According to PBE, anti-Ruddlesden-Popper Ca4Sb2O (I4/mmm) has a density of 3.835 g/cm³, an average nearest-neighbour interatomic distance of 2.696 Å, an a of 4.712 Å, a cell length c of 16.38 Å and an average distance from the Ca site to the atoms in its nearest-neighbour shell of 2.473 Å. As measured, it has a = 4.677 Å.
At the PBEsol level, monoclinic ZrTiO4 (Pc) (shear strain of +5.4% between the [001] and [010] directions) shows an average nearest-neighbour interatomic distance of 1.909 Å, a shortest Ti–neighbor distance in the first coordination shell of 1.828 Å and a longest Ti–neighbour distance in the first coordination sphere of 2.124 Å.
At the PW91 level, MnFePt3Ni3 (P4mm) shows an average DOS within approximately ±0.2 eV of the Fermi level of 0.765 states/eV per atom, a spin polarization ratio near the Fermi energy of -26.17 % and a largest on-site spin moment of 3.383 μ_B.
According to r2SCAN, tetragonal CoSi2 (I4/mmm) (at a pressure of 4 GPa) has an average DOS within approximately ±0.2 eV of the Fermi level of 0.277 states/eV per atom and an average Fermi velocity of 7.033 10⁵ m/s.
At the PBEsol level, MgSnO3 (R3c) (-1% uniaxial strain along [0001]) shows a cell volume per atom of 11.1 Å3/atom.
At the PBEsol level, tetragonal Ba3ZrTi2O9 (P4/mmm) (biaxially strained by -1.5% in the (100) plane) (remark: doubtful) shows an orientationally averaged effective hole mass (harmonic average) of 1.240 m₀ and a strain energy per atom of 7.078 meV per atom.
At the PW91 level, face-centered cubic Na shows an average DOS within approximately ±0.2 eV of the Fermi level of 0.443 states/eV per atom, an average Fermi velocity of 11.06 10⁵ m/s, a direction-averaged ωp of 6.127 eV, a direction-averaged ρλ of 14.03 10⁻¹⁶ Ω m² and an energy relative to bcc of 3.77 meV per atom. In experiments on Na (Im-3m), the plasma energy is 5.7 eV (by fitting optical data).
According to PBE, RuMn (Pm-3m) has an elastic Debye temperature θD of 463.3 K.
According to LAK, tetragonal Sr2TiN2Br2 (I4/mmm) has a computed band gap Eg of 0.46 eV.
According to r2SCAN, rhombohedral Ag2TaNbO6 (R3) (under biaxial strain of +2% in the (0001) plane, other dimensions fixed) has a computed band gap Eg of 2.29 eV.
According to r2SCAN, rhombohedral NbMoCSi (R3m) has an a of 3.129 Å, a cell length c of 19.29 Å, a density of 6.974 g/cm³ and an average nearest-neighbour interatomic distance of 2.272 Å.
According to PBE+D3(BJ), trigonal InGa3S4 (P3m1) has a computed band gap Eg of 1.27 eV.
At the PBE level, monoclinic HgZn7Se4S4 (Pm) (biaxially strained by +2% in the (001) plane) shows a longest Se–neighbour distance in the first coordination sphere of 2.670 Å and a strain component in the direction normal to (001) of -1.200 %.
According to GW (G0W0 from LDA), wurtzite GaAs has a computed band gap Eg of 0.92 eV. Experiment gives GaAs (phase not stated) a band gap of 1.42 eV (crystalline material).
At the MACE-MPA-0 (machine-learned potential) level, AlBNP (P3m1) shows a C44 of 56.43 GPa, a Poisson's ratio νH in the Hill approximation of 0.261, an aggregate compressional wave velocity VP of 8.746 km s⁻¹, an isotropic aggregate VS of 4.972 km s⁻¹ and an elastic Debye temperature θD of 724.1 K.
At the r2SCAN+rVV10 level, Sc2TaBiO8 (I-4) shows a cell volume per atom of 11.2 Å3/atom.